DFT results

PBE predicts that AlBiO6Sr2 (P4/mmm, no. 123) has a formation enthalpy of -2.15 eV atom⁻¹.
PBEsol gives AlNO4 (P21) a G_VRH of 23.10 GPa, a VRH-averaged elastic modulus E of 59.81 GPa, a ΔE (vs. P3121 phase) of 4.20 meV atom⁻¹, a ν_VRH of 0.294 and a polycrystalline P-wave velocity of 5.503 km/s.
rigid-ion Morse (force field) predicts that ordered BaZr0.5Ti0.5O3 (P4/mmm, no. 123) (-1.5% (110) biaxial strain) has a mean atomic volume of 13.5 Å³ per atom.
PBEsol gives ordered W0.25Mo0.75 (P4/mmm, no. 123) a single-crystal elastic constant C33 of 512.5 GPa, a single-crystal elastic constant C44 of 117.9 GPa, a ν_VRH of 0.300, a polycrystalline P-wave velocity of 6.093 km/s, a polycrystalline transverse sound velocity of 3.259 km/s and a Debye temperature (elastic) of 435.5 K.
GFN1-xTB (tight binding) gives CuAu-ordered Ga0.5Al0.5As (+2% (001) biaxial strain) a mean atomic volume of 23.2 Å³ per atom.
r2SCAN+rVV10 gives ordered VMoS0.5Se3.5 (P3m1, no. 156) (remark: doubtful: it includes the strain energy of another functional's geometry) a formation enthalpy of -0.83 eV atom⁻¹.
GW (G0W0@PBE) gives ordered AlSe0.5S0.5 (P-3m1, no. 164) (using the Ga2SeS cell parameters) a computed band-gap energy of 1.91 eV.
PBEsol predicts that B1 CNb (remark: doubtful) has a ⟨vF⟩ of 8.205 10⁵ m/s.
r²SCAN predicts that Al2LaO6Y (P4/mmm, no. 123) (+0.75% [110]/[001] shear strain) has a me* of 0.52 m0.
PBEsol predicts that ordered Ta0.5Nb0.5C (P-6, no. 174) has a mean atomic volume of 11.9 Å³ per atom.
PET-OMAD-S (machine-learned potential) gives Cd2HgTe3 (I-4m2, no. 119) (-0.8% (001) biaxial strain) a strain energy per atom of 0.451 meV atom⁻¹ and an average in-plane stress (σxx + σyy)/2 (tensile > 0) of -0.266 GPa.
LDA predicts that K2TaNbS6 (P4/mmm) has a formation enthalpy of -1.13 eV atom⁻¹.
PBE predicts that Co (Fm-3m, no. 225) has a K0 of 211 GPa. As measured, it has a bulk modulus of 182 GPa (300 K).
PBE predicts that CsCl-type LiAg (Pm-3m) (remark: without LO-TO splitting) has an ω_max(Γ) of 314 cm-1.
PET-OMAD-S (machine-learned potential) gives ordered Ge0.5Sn0.5S0.5Se0.5 (Pmm2, no. 25) a formation enthalpy of -0.33 eV atom⁻¹.
LDA gives ordered Sn0.25Ge1.75C (Cm, no. 8) a DOS within ~0.4 eV of EF of 0.124 states/eV per atom.